Calculated properties

According to MACE-MPA-0+D3(BJ) (machine-learned potential), Hf2TiSnS8 [C2/m] has a volume of 21.0 Å^3/atom.
According to r²SCAN+D3(BJ), Ti2TaSiGe5 [C2] has a volume of 15.3 Å^3/atom.
At the SevenNet-l3i5 (machine-learned potential) level, HgP2 [Pna21] shows a volume of 24.0 Å^3/atom.
At the r²SCAN level, HfVW2O10 [Cm] shows a volume of 13.3 Å^3/atom.
At the GGA-PBEsol level, Cd4SeS2Te [Cm] shows a volume of 27.8 Å^3/atom.
According to HSE06+D3, SnGeS2Se2 [Cm] has a volume of 23.3 Å^3/atom.
According to GGA-PBEsol, ScS [P6_3/mmc] has a volume of 17.4 Å^3/atom. As measured, ScS (Fm-3m) has a volume of 17.23 Å³/atom (diffraction).
At the r²SCAN level, Be3Zn3Si5GeAs12 [P1] shows a volume of 20.4 Å^3/atom.
At the GGA-PBEsol level, stannite-type Ag2ZnSnS4 shows a volume of 22.2 Å^3/atom.
According to r²SCAN, K2Na2PdPtAs4 [C2/m] has a volume of 24.5 Å^3/atom.
According to r²SCAN+D3(BJ), In3Se4 [R-3m] has a volume of 25.2 Å^3/atom.
At the GGA-PBEsol level, Zr3NbN4 [R-3m] shows a volume of 11.4 Å^3/atom.
At the HSE level, LuCuO3 [Pnma] shows a volume of 11.0 Å^3/atom.
At the OFR2 level, WTi2S6 [P-31m] shows a volume of 18.3 Å^3/atom.
According to N12, TaNbW4 [P-1] has a volume of 16.3 Å^3/atom.
According to r²SCAN, Cd2Si2AsP3 [C2] has a volume of 21.9 Å^3/atom.
According to rVV10, PtTaNbTe6 [Cm] has a volume of 28.4 Å^3/atom.
According to HSE, Ni4Co8PdPt3 [P3m1] has a volume of 12.9 Å^3/atom.
At the MACE-MPA-0 (machine-learned potential) level, Ba2Ge2As3P [C2] shows a volume of 28.4 Å^3/atom.
At the GGA-PBEsol level, MoRh5Ga4 [P4/mmm] shows a volume of 13.6 Å^3/atom.
At the SevenNet-0 (machine-learned potential) level, Ce2TeSeF2 [P4mm] shows a volume of 21.9 Å^3/atom.
According to r²SCAN, Ti4RuPd [P4/mmm] has a volume of 15.5 Å^3/atom.
According to PET-OMAD-S (machine-learned potential), AuAg5 [Pm] has a volume of 16.7 Å^3/atom.
According to WC, NaGaTe2 [C2/m] has a volume of 27.3 Å^3/atom.